With DFT (PBEsol), we obtain for a (1 0 0) slab of ordered Hf<sub>0.5</sub>Zr<sub>0.5</sub>O<sub>2</sub> [I-4m2, tetragonal] (d<sub>slab</sub> = 8.0 Å) an electron affinity of 2.79 eV.
Calculations on a (010) film of CaF2 (about 7 Å thick, with Cl for the outermost F) with HSEsol yield an electron affinity of 1.63 eV.
Calculations on an isolated sheet of Si<sub>3</sub>H [P-3m1, trigonal] (2 ML) with rev-vdW-DF2 yield an electron affinity of 3.95 eV.
With DFT (PBE), we obtain for an isolated sheet of ordered MoS<sub>0.5</sub>SeTe<sub>0.5</sub> [P2<sub>1</sub>/m, monoclinic] (2 ML) an electron affinity of 3.97 eV.
Calculations on the (010) surface of monoclinic ZrO2 [P21/c] (5.2 Å film) with DFT (PBE) yield an electron affinity of 1.70 eV. In experiments on ZrO2 (phase not stated), the electron affinity is 2.5 eV.
With PBE+D3(BJ), we obtain for a (11-20) slab of alpha-AlLiO<sub>2</sub> [R-3m, rhombohedral] (d<sub>slab</sub> = 7.1 Å) an electron affinity of 2.40 eV.
Calculations on a neutral Ge vacancy in a sheet of GeSb2S4 (28-atom cell) with DFT-LDA (remark: doubtful) yield an electron affinity of 5.80 eV.
With r2SCAN meta-GGA, we obtain for an isolated sheet of orthorhombic GeSe (2 ML) an electron affinity of 3.51 eV. In the lab, GeSe (Pnma) shows an electron affinity of 4.27 eV (ionisation energy less the band gap).
With HSE06@PBE, we obtain for the (010) surface of SbPO4 [P21/m] (18.2 Å film) (remark: doubtful) an electron affinity of 2.65 eV.
With DFT (PBE), we obtain for a (11-20) slab of ordered In<sub>0.5</sub>Ga<sub>0.5</sub>As [P3m1, trigonal] (d<sub>slab</sub> = 10.3 Å) an electron affinity of 4.01 eV.
Calculations on an isolated sheet of InS with LAK yield an electron affinity of 4.18 eV.
Calculations on an isolated sheet of ordered W<sub>0.5</sub>Mo<sub>0.5</sub>S<sub>2</sub> [Pmma, orthorhombic] (1L) with PBE+D3(BJ) yield an electron affinity of 3.98 eV.